Q: What does r²SCAN give for Ta6FeAlGa (space group P-6) (-0.5% uniaxial strain along [0001])?
A: The average volume per atom is 16.5 A^3/atom.

Q: What does r²SCAN+D3(BJ) give for monoclinic HI3 (space group P21/m) (at 6 GPa)?
A: The average volume per atom is 27.3 A^3/atom.

Task: estimate the HSE result for monoclinic Ca2GeS4 (space group P21/m) (-1.2% [001] uniaxial strain).
Answer: average volume per atom 23.0 A^3/atom

Task: estimate the SevenNet-0 (machine-learned potential) result for cubic Mn3Sn (space group Fm-3m) (remark: not the ground state).
Answer: average volume per atom 14.3 A^3/atom
Experiment gives Mn3Sn (P63/mmc) a volume of 15.77 Å³/atom (diffraction).

Task: estimate the PET-OMat-S (machine-learned potential) result for monoclinic W5Co2Ni5 (space group C2/m).
Answer: average volume per atom 12.9 A^3/atom

Task: estimate the GGA-PBEsol result for tetragonal K2ZrTaN6 (space group P4/mmm) (P4/mmm atomic arrangement with 33% mixed pairs).
Answer: average volume per atom 14.7 A^3/atom

Q: What does GGA-PBEsol give for hexagonal tungsten carbide?
A: The average volume per atom is 10.3 A^3/atom.
As measured, WC (P-6m2) has a volume of 10.38 Å³/atom (300 K, diffraction).

Task: estimate the AM05 result for FeMg6Ge2 (space group P-62m).
Answer: average volume per atom 18.7 A^3/atom

Q: What does r²SCAN+rVV10 give for BiF3 (space group Cmcm)?
A: The average volume per atom is 13.1 A^3/atom.
Experimentally, BiF3 (Fm-3m) has a volume of 12.10 Å³/atom (295 K, diffraction).

Task: estimate the r²SCAN+rVV10 result for orthorhombic Ge4SiC3 (space group Pmm2).
Answer: average volume per atom 17.4 A^3/atom

Q: What does LDA give for rhombohedral CdPbSSe (space group R3m)?
A: The average volume per atom is 29.7 A^3/atom.

Q: What does HSE give for monoclinic CuNb13O33 (space group C2/m) ((100) in-plane biaxial strain of +3%)?
A: The average volume per atom is 14.6 A^3/atom.
Experiment gives unstrained CuNb13O33 (C2/m) a volume of 14.04 Å³/atom (294 K, diffraction).

Q: What does r²SCAN give for tetragonal Fe5GaIn2 (space group P4/mmm) (at 10 GPa)?
A: The average volume per atom is 13.5 A^3/atom.

Task: estimate the CHGNet 0.3.0 (machine-learned potential) result for tetragonal Nb3Ni4 (space group I4/mmm) ((110) in-plane biaxial strain of +1.5%).
Answer: average volume per atom 14.2 A^3/atom

Q: What does PBEsol+D3(BJ) give for orthorhombic SnSiGe2 (space group Pmc21)?
A: The average volume per atom is 24.1 A^3/atom.

Q: What does r²SCAN give for tetragonal Au9AlSn2 (space group P4/mmm)?
A: The average volume per atom is 18.3 A^3/atom.